DFT results

When Cs2Ag2BaCl6 [C2/m, monoclinic] is calculated with r2SCAN+rVV10 shifted to the HSE06 gap, the n∞ is 1.70, the high-frequency dielectric constant is 2.88, the n at 589 nm is 1.72, the birefringence in the long-wavelength limit is 0.052, the 589 nm birefringence is 0.056 and the Abbe number Vd is 38. When Na2Mg5(PO4)4 [P-1, triclinic] is calculated with r2SCAN shifted to the HSE06 gap, the n∞ is 1.57, the high-frequency dielectric constant is 2.47, the n at 589 nm is 1.58, the birefringence in the long-wavelength limit is 0.007, the 589 nm birefringence is 0.007 and the Abbe number Vd is 86. When Cs3Ca2CdF9 [P-3m1, trigonal] is calculated with r2SCAN shifted to the HSE06 gap, the n∞ is 1.52, the high-frequency dielectric constant is 2.31, the n at 589 nm is 1.53, the birefringence in the long-wavelength limit is 0.000, the 589 nm birefringence is 0.000 and the Abbe number Vd is 86. When 2H-MoS2 [P63/mmc] is calculated with r2SCAN+rVV10 shifted to the HSE06 gap, the n∞ is 3.46, the high-frequency dielectric constant is 12.0, the n at 589 nm is 4.45, the birefringence in the long-wavelength limit is 0.795, the 589 nm birefringence is 1.852 and the optical absorption edge at 1 μm⁻¹ (direct transitions only) is 2.08 eV. Experiment gives it a refractive index of 4.7 (hexagonal, at 589 nm, single value for anisotropic crystal), an electronic permittivity of 6.2 (single crystal, along c, oscillator fit to polarized infrared reflectance) and a size of the birefringence of 1.34 (layered, uniaxial, at 1550 nm, optically negative, spectroscopic ellipsometry).